DFT results

DFT (r2SCAN) run on MnCo2Sn (Fm-3m), +1.5% uniaxial strain along [110] finished: volume = 13.3 Å³/atom [experiment: unstrained MnCo2Sn (Fm-3m): volume 13.57 Å³/atom (diffraction)]
DFT (r2SCAN) run on rhombohedral LuTiN2 (R-3m) finished: volume = 11.2 Å³/atom
PET-OMAD-S (machine-learned potential) run on tetragonal MgCdZn2S4 (P-42m) finished: volume = 21.3 Å³/atom
r²SCAN+SOC run on monoclinic ZrWTi2Si4 (Pm) finished: volume = 15.2 Å³/atom
DFT (PBEsol) run on Zr5Mo (C2/m) finished: volume = 20.8 Å³/atom
DFT (r2SCAN) run on rhombohedral IGZO (R3m), biaxial ε_∥ = -1%, (11-20) plane finished: volume = 11.6 Å³/atom
DFT (r2SCAN) run on tetragonal MgHgS2 (P-4m2), P = 2 GPa finished: volume = 23.5 Å³/atom
hybrid DFT (HSE06) run on Cd2Sn2AsP2Sb (C2) finished: volume = 28.3 Å³/atom